First-principles data

Ti2AlC MAX phase [P6_3/mmc, no. 194] by LAK → length of lattice vector a 3.070 angstrom, c 13.776 angstrom; vs measured: a = 3.04, c = 13.6 Å (powder, XRD)
Ni3Sn-type LaAl3 [P6_3/mmc, no. 194] by revPBE+D3 → length of lattice vector a 6.551 angstrom, c 4.549 angstrom; vs measured: a = 6.662, c = 4.609 Å (powder, X-ray diffraction)
Tl2Te3 [Cc] by revTPSS → length of lattice vector a 12.008 angstrom, b 6.625 angstrom, c 10.314 angstrom, unit cell parameter beta 123.26 deg
potassium copper thorium sulfide (K3Cu3Th2S7) [Cmcm, no. 63] by vdW-DF-cx → length of lattice vector a 4.017 angstrom, b 14.026 angstrom, c 24.449 angstrom
cesium copper niobium selenide (Cs2CuNbSe4) [Fddd, no. 70] by r2SCAN-L → length of lattice vector a 5.811 angstrom, b 14.790 angstrom, c 25.856 angstrom; vs measured: a = 5.804, b = 14.486, c = 25.418 Å (293 K, diffraction, on the paper's own axes)
alpha-Al2O3 by DFT (LDA) → length of lattice vector a 4.729 angstrom, c 12.892 angstrom; vs measured: a = 4.758, c = 12.991 Å (sapphire, 298 K)
PbVO3Cl [Pnma] by LAK → length of lattice vector a 10.325 angstrom, b 5.316 angstrom, c 7.285 angstrom; vs measured: a = 10.058, b = 5.289, c = 7.187 Å (single crystal, 298 K, single-crystal X-ray diffraction, on the paper's own axes)
sulvanite Cu3VS4 by SCAN → length of lattice vector a 5.356 angstrom; vs measured: a = 5.398 Å (cubic)